Calculated properties

With RPBE, we obtain for a neutral O interstitial in Lu2Si2O7 (space group C2/m) (33-atom cell) a theoretical maximum bandgap in the neighbourhood of the Fermi energy of 4.120 eV and a theoretical E$_{LUMO}$ − E$_{HOMO}$ of 4.120 eV. In experiments on undoped Lu2Si2O7 (C2/m), the optical gap is 7.15 eV (10 K, exciton peak in synchrotron VUV luminescence excitation).
Calculations on a neutral silicon vacancy ($\mathrm{V_{Si}}$) (next to 3 Mo, 5 Si and 2 W) in Mo1 Si8 W3 (space group Cmmm, #65) (supercell of 36 atoms) with GGA-PBE yield an average outward relaxation of the first-neighbor shell around the defect of -0.026 Å and a maximum host-atom displacement Δr$_{max}$ of 0.163 Å.
Calculations on C2 Nb1 Si1 (space group P6$_3$mc, #186) with GGA-PBEsol yield a V/N of 12.1 Å³ per atom.
With GGA-PBEsol, we obtain for a (010)-oriented surface of silver copper sulfide (space group Cmcm, #63) (13.5-Å-thick slab) an average nearest-neighbour interatomic distance of 2.265 Å, a slab thickness between the outermost nuclei of 12.78 Å and a shortest interatomic distance d$_{min}$ of 2.110 Å.
Calculations on a neutral oxygen vacancy ($\mathrm{V_{O}}$) (site 1 of 4) in BST50 (space group P4mm, #99) (supercell of 30 atoms) with GGA-PBE (remark: doubtful: the moment doesn't fit the electron count, so bands are partly filled on this k-mesh) yield a net spin magnetic moment per cell of 1.362 μ_B and a largest atomic spin magnetic moment of 0.226 μ_B.
Calculations on the (110) surface of Ta (space group Im-3m) (11.6 Å film) with GGA-PBEsol yield a work function of 4.84 eV. As measured, it has a work function of 4.8 eV (single crystal, (110) face, linear temperature fit extrapolated to 0 K, thermionic emission).
Calculations on a neutral bromine vacancy ($\mathrm{V_{Br}}$) (site 4 of 4) in Br8 Hf1 Zr1 (space group P2, #3) (30-atom cell, chemical potentials of the pure elements) with MACE-MPA-0 (machine-learned potential) (remark: doubtful: it includes the strain energy of another functional's geometry) yield a formation enthalpy of 2.82 eV.
Calculations on O4 Pt1 Rh1 (space group Cmmm, #65) with GGA-PBEsol yield a V/N of 10.5 Å³ per atom.
With GGA-PBE, we obtain for Pb3 S1 Se1 Te1 (space group P3m1, #156) a theoretical maximum bandgap in the neighbourhood of the Fermi energy of 0.576 eV and a theoretical E$_{LUMO}$ − E$_{HOMO}$ of 0.576 eV.
With HSE06@PBE, we obtain for a (11$\bar{2}$0)-oriented surface of wurtzite gallium antimonide (6.5-Å-thick slab) an electron affinity of 4.25 eV. When GaSb (cubic, F-43m) is measured, the electron affinity is 4.06 eV (300 K).
Calculations on a neutral lutetium vacancy ($\mathrm{V_{Lu}}$) in Cs1 Lu1 S2 (space group P6$_3$/mmc, #194) (32-atom cell, chemical potentials of the pure elements) with MACE-MPA-0 (machine-learned potential) yield a formation enthalpy of 8.92 eV.
With PET-MAD-S 1.6 (machine-learned potential), we obtain for a (10$\bar{1}$0)-oriented surface of Ga1 In1 S3 (space group R32, #155) (5.6-Å-thick slab) a surface energy γ of 0.09 J/m2.
Calculations on Ga1 In1 S1 Se1 (space group R3m, #160) with HSE06@PBE yield a theoretical E$_{gap}$ of 1.06 eV.
Calculations on Hf1 S4 Sn1 (space group Imma, #74) with GLLB-SC (remark: doubtful) yield a harmonic mean of the directional hole effective masses of 0.507 m_0.
With r²SCAN+D3(BJ), we obtain for a sheet of In5GaSe6 (space group Cm) (2 layers) (remark: doubtful) an electron affinity of 4.46 eV.
Calculations on a (010)-oriented surface of Au1 Cu1 Sn8 (space group C222, #21) (11.6-Å-thick slab) with r²SCAN (remark: doubtful: it includes the strain energy of another functional's geometry) yield a surface energy γ of 0.38 J/m2.